Calculated properties

- ErNiGa4 (Cmcm): phonons alone in r2SCAN, at 300 K mean free path of electrons at 300 K in r2SCAN, with any correction for spin-orbit coupling 7.9 nm, phonon-limited resistivity at 300 K 21.33 μΩ cm
- InScTe<sub>3</sub> (R3m): r2SCAN+rVV10 volume 30.9 Å³ per atom
- WVO<sub>5</sub> (P4/n): r2SCAN+U+rVV10 shear modulus 36 GPa, Young's modulus 81 GPa
- CdSbSe2Cl (C2/m): HSE calculated least direct gap 1.85 eV
- Al<sub>2</sub>PdLi (Fm-3m): r²SCAN volume 14.0 Å³ per atom [experimental value: volume = 13.81 Å³/atom (diffraction)]
- Cu<sub>5</sub>Pt<sub>7</sub> (Pmm2): r2SCAN+rVV10 net moment 0.00 μB per atom
- elpasolite InNaCs<sub>2</sub>Cl<sub>6</sub>: r²SCAN net moment 0.00 μB per atom
- AgCaBa (P2<sub>1</sub>/c): r²SCAN contrast of the reflectance between polarisations at 633 nm 10 points, mean ε2 of the transitions between bands from 800 to 2500 nm 33.3, mean absorption of a small sphere in water from 700 to 1350 nm 6.5 μm² per μm³, mean absorption of a small sphere in water from 400 to 700 nm 54.2 μm² per μm³